Within optPBE-vdW, orthorhombic Pd3Pt (space group Cmmm) (remark: without LO-TO splitting) is found to have an ω_max(Γ) of 217 cm⁻¹.

Ba2Sc2P2N (space group I4/mmm) was studied in DFT (PBEsol) (remark: doubtful), where its c equals 19.61 Å.

cubic Pb5Si3 (space group P-43m) was studied in PET-OMat-S (machine-learned potential), where its ΔEf equals 0.44 eV atom⁻¹.

Within DFT (r2SCAN), α-PbO2-type GeO2 (space group Pbcn) (+5.4% shear strain between [001] and [010]) is found to have an energy relative to the unstrained structure of 11.57 meV/atom and a shear stress σs of 7.486 GPa.

Within DFT (r2SCAN), orthorhombic NiGe2 (space group Pnnm) is found to have a ΔEf of -0.07 eV atom⁻¹.

orthorhombic Ba5Sb3P (space group Cmc2_1) was studied in r2SCAN+rVV10, where its calculated electronic band gap equals 0.57 eV.

InAl5N6 (space group P31m) was studied in DFT (r2SCAN), where its ΔEf equals -1.41 eV atom⁻¹.

Within DFT (r2SCAN), ZrVCSi (space group P-3m1) (on the lattice of TiVCSi) is found to have a room-temperature resistivity of 22.2 uOhm cm.

Within PET-OMat-S (machine-learned potential), tetragonal ZnZrSc2 (space group P4/mmm) (remark: without LO-TO splitting) is found to have an ω_max(Γ) of 190 cm⁻¹.

Within hybrid DFT (HSE06), Y4PAsBiSb (space group P2/m) is found to have a ΔEf of -1.52 eV atom⁻¹.

Experiment gives BeS (F-43m) a formation enthalpy of -233.9 kJ/mol (298 K). wurtzite BeS (space group P63mc) was studied in r2SCAN+D3(BJ), where its ΔEf equals -1.26 eV atom⁻¹.

In experiments on unstrained In2Au (Fm-3m), the volume is 22.91 Å³/atom (diffraction). Within PET-OMAD-S (machine-learned potential), cubic In2Au (space group Fm-3m) (uniaxial strain ∥ [111]: -0.8%) is found to have a volume of 23.3 Å3/atom.

Within DFT-LDA, rhombohedral Bi2CaS4 (space group R-3m) is found to have a bulk modulus of 49 GPa.

orthorhombic Ni5Mn (space group Cmmm) (sheared by +3.38% between the [100] and [010] axes) was studied in DFT-LDA, where its net magnetic moment μ equals 1.06 μ_B/atom.

Within MS0, tetragonal AlB4P4Sb (space group I-4) is found to have a ΔEf of -0.30 eV atom⁻¹.

orthorhombic BiAlO4 (space group Cmcm) was studied in DFT (r2SCAN), where its ΔEf equals -1.72 eV atom⁻¹.

tetragonal Ga2ZnZr (space group P4/mmm) was studied in DFT (r2SCAN), where its DOS near EF (about ±0.2 eV) equals 0.235 states/eV per atom and its avg. Fermi velocity vF equals 9.133 10⁵ m/s.

cubic Ag3Pt (space group Pm-3m) was studied in LDA (VWN), where its DOS near EF (about ±0.2 eV) equals 0.343 states/eV per atom and its avg. Fermi velocity vF equals 8.424 10⁵ m/s.

rhombohedral MoWTaC3 (space group R3) was studied in hybrid DFT (HSE06), where its ΔEf equals -0.21 eV atom⁻¹.

cubic CoCrTa2 (space group Fm-3m) was studied in DFT (r2SCAN) (remark: without LO-TO splitting), where its ω_max(Γ) equals 273 cm⁻¹.

rhombohedral Al4GaAs5 (space group R3m) was studied in DFT (r2SCAN), where its ΔEf equals -0.60 eV atom⁻¹.

tetragonal GaPt2Mn (space group P4/mmm) was studied in DFT (PBEsol) (remark: not the ground state; without LO-TO splitting), where its ω_max(Γ) equals 225 cm⁻¹.

Within vdW-DF-cx, monoclinic GaScN2 (space group P2/m) is found to have a calculated electronic band gap of 1.22 eV.

Within MS-B86bl, rhombohedral ZrCaO3 (space group R3c) is found to have a hole effective mass (harmonic mean over directions) of 2.489 m0.